Simulation summary

crystal & space group & theory & computed energy gap [eV] & experimental value \\
\hline
half-Heusler TaFeSb & F-43m & DFT-PBEsol & 0.84 & band gap = 0.53 eV (room-temperature FTIR reflectance) \\
zinc-blende tin carbide & - & r2SCAN+rVV10 & 1.00 & - \\